First-principles data

AlV4S8 (space group No. 216) by DFT-PBEsol → spin moment of V 0.12 μB
alamosite (PbSiO3) by DFT (LDA) → formation energy -2.45 eV/atom [observed: formation enthalpy -273.83 kcal/mol, or -2.3749 eV/atom (alamosite)]
HoFeO3 (space group No. 62) by B3LYP (remark: 4f levels left out) → calculated least direct gap 3.54 eV [observed: band gap 2.07 eV (orthorhombic GdFeO3-type perovskite, powder, 300 K, UV-Vis-NIR absorption)]
wolframite-type ZnWO4 by PBE+D3 → longitudinal speed of sound 5.23 km/s, transverse speed of sound 2.54 km/s, Debye temperature 376 K
Cu2Sb (space group No. 129) by SCAN → volume 15.9 Å³/atom [observed: volume 16.28 Å³/atom (diffraction)]
PbCuAsS3 (space group No. 31), structure relaxed with r2SCAN+D4 by DFT-r2SCAN (remark: of the electrons alone, at long wavelengths) → refractive index 2.93, birefringence 0.0893
ErPO4 (space group No. 141) by rVV10 (remark: without LO-TO splitting) → highest zone-center phonon 998 cm-1 [observed: highest zone-centre phonon 1058 cm⁻¹ (295 K, micro-Raman)]
RbInS2 (space group C2/c), on the r2SCAN+rVV10 structure by DFT-HSE06 → calculated least direct gap 3.28 eV